[r2SCAN] TiWO5 (C2/m): electronic permittivity by r2SCAN = 5.31
[r2SCAN] La₂AgPO₂ (P6₃/mmc, no. 194): electronic permittivity by r2SCAN = 8.50
[r2SCAN] cadmium indium telluride Cd₂In₂Te₅ (P2₁, no. 4): electronic permittivity by r2SCAN = 8.11
[r2SCAN] rutile GeO2 (P42/mnm): electronic permittivity by r2SCAN = 4.03; vs experiment: electronic permittivity = 4.1 (in the basal plane)
[r2SCAN] Cd2Zn2PSeSBr (Pc): electronic permittivity by r2SCAN = 5.91
[r2SCAN] Cd₂SnGeN₄ (Pmn2₁, no. 31): electronic permittivity by r2SCAN = 8.03
[r2SCAN] CuGa3P2S2 (P-4m2): electronic permittivity by r2SCAN = 8.51
[r2SCAN] Cs2PdI4 (P4/mmm): electronic permittivity by r2SCAN = 3.29
[r2SCAN] lithium aluminum carbide LiAlC (P4/nmm, no. 129): electronic permittivity by r2SCAN = 6.23
[r2SCAN] Tl₃Ga₉O₂S₁₃ (P6̄, no. 174): electronic permittivity by r2SCAN = 5.50
[r2SCAN] calcite-type GaBO3 (R-3c): electronic permittivity by r2SCAN = 3.46
[r2SCAN] SrAgCuSiTe₄ (I4̄, no. 82): electronic permittivity by r2SCAN = 8.74